Simulation summary

AuInSn2 [P4mm]
functional: PBEsol
computed band gap: 0.00 eV

tetragonal SrSi2
functional: vdW-DF-cx
density of states within about 0.2 eV of the Fermi level: 0.278 states/eV per atom

InHgAsS3 [Cc]
functional: PBE
electron effective mass: 0.60 electron masses

Cs2PbSnBr6 [P4/mmm]
functional: PBE
lattice constant a: 5.962 Å
lattice constant c: 11.92 Å
density: 4.200 g/cm³
mean distance to the nearest neighbour: 3.209 Å
shortest distance from Cs to its first shell of neighbours: 4.183 Å
longest distance from Cs to its first shell of neighbours: 4.245 Å

La4O3S3 [P2/m], external pressure of 6 GPa
functional: r2SCAN
computed smallest direct gap: 1.457 eV

Nd2CoO4 [Fmmm]
functional: MACE-MPA-0 (machine-learned potential)
remark: not the ground state
volume: 13.2 Å³ per atom

TmMnAl3 [Pnma]
functional: PBE
lattice constant a: 8.338 Å
lattice constant b: 3.975 Å
lattice constant c: 10.85 Å

Ba3S2Se [P-6m2]
functional: SCAN
electron effective mass: 0.64 electron masses

Cu2PbSiO6 [R3]
functional: PBEsol
formation energy: -1.20 eV per atom

Pb3ZnV2O9 [P-3m1]
functional: PBE+U
magnetic moment: 0.00 μB per atom

BaSrTi2O6 [I4mm], +1.5% uniaxial strain parallel to [100]
functional: PBEsol
remark: doubtful
hole mass (harmonic mean over directions): 1.161 m_e

In2Al3P5 [Imm2]
functional: PET-OMAD-S+D3(BJ) (machine-learned potential)
shear modulus (Hill average): 36.49 GPa
Young's modulus (Hill average): 94.99 GPa

Al4P3 [R-3m], at the lattice parameters of Sn4P3
functional: optB88-vdW
remark: doubtful
density of states within about 0.2 eV of the Fermi level: 0.373 states/eV per atom

TaNbO5 [Pmc2_1], -4.5% [100] uniaxial strain, lateral dimensions fixed
functional: PBEsol
hole mass (harmonic mean over directions): 1.617 m_e
energy relative to the unstrained cell: 28.22 meV/atom
uniaxial stress, positive in tension: -15.46 GPa

Ti2Cl3I3 [Amm2]
functional: rev-vdW-DF2
largest spin moment on one atom: 0.115 μB

GeAs2S2Te2 [I-4m2]
functional: PBEsol
formation energy: 0.05 eV per atom

SrSnO3 [R-3]
functional: HSE06@PBE
computed band gap: 4.48 eV
lab value: SrSnO3 (perovskite, Pnma): optical gap = 4.06 eV

ScGe2SbS5, isolated sheet
functional: HSE06
remark: doubtful
ionization energy: 6.61 eV

zircon-type ScPO4 [I41/amd]
functional: r2SCAN
computed band gap: 5.19 eV
lab value: optical gap = 7.5 eV (powder, exciton peak in VUV luminescence excitation spectrum)

Ba3ZrSn2O9 [P4/mmm], at the lattice parameters of Ba3ZrTi2O9
functional: HSE06
computed smallest direct gap: 4.434 eV

Hg5Zn3S4Se4 [Cm]
functional: Stillinger-Weber (force field)
volume: 24.5 Å³ per atom

LiSbTe2 [P-3m1], -3% uniaxial strain parallel to [0001]
functional: MACE-MPA-0 (machine-learned potential)
remark: without LO-TO splitting
highest zone-center phonon: 224 cm⁻¹

NbNi4 [I4/m]
functional: r2SCAN
density of states within about 0.2 eV of the Fermi level: 1.039 states/eV per atom

FeSb [P6_3/mmc], opposite spins on successive (0001) layers
functional: LAK
density of states within about 0.4 eV of the Fermi level: 0.651 states/eV per atom
largest spin moment on one atom: 2.172 μB

Nb [Im-3m]
functional: CHGNet 0.3.0 (machine-learned potential)
bulk modulus: 132 GPa
lab value: bulk modulus = 170.3 GPa (bcc)

InAlAs2 [P3m1]
functional: PET-MAD-S 1.6 (machine-learned potential)
elastic constant C44: 26.07 GPa
Poisson's ratio (Hill average): 0.283
Vickers hardness (empirical estimate): 4.766 GPa
longitudinal speed of sound in a polycrystal: 4.697 km/s
transverse speed of sound in a polycrystal: 2.583 km/s
elastic Debye temperature: 290.9 K

NaSn2As2 [R-3m], -0.5% biaxial strain in the (0001) plane
functional: PET-OMat-S (machine-learned potential)
energy relative to the unstrained cell: 0.452 meV/atom
mean in-plane stress, positive in tension: -0.564 GPa

Li4PCl [R-3m], (0001) in-plane biaxial strain of -3%
functional: PBEsol
energy relative to the unstrained cell: 9.134 meV/atom
mean in-plane stress, positive in tension: -2.680 GPa

Fe2CoNi [P4/mmm], -1.5% uniaxial strain parallel to [100]
functional: PBE
magnetic moment: 1.76 μB per atom

Ba2SiN2Cl2 [C2/m]
functional: PBE
static dielectric constant: 10.4

InPS4 [I-4], (100) in-plane biaxial strain of -0.75%
functional: r2SCAN
volume: 24.7 Å³ per atom
lab value: unstrained InPS4 (I-4): volume = 23.87 Å³/atom (diffraction)

BaSe [P63/mmc], at 0.5 GPa, started as wurtzite
functional: r2SCAN+D3(BJ)
computed smallest direct gap: 2.797 eV
lab value: BaSe (NaCl structure, Fm-3m) at ambient pressure: smallest direct gap = 3.66 eV (2 K, at X)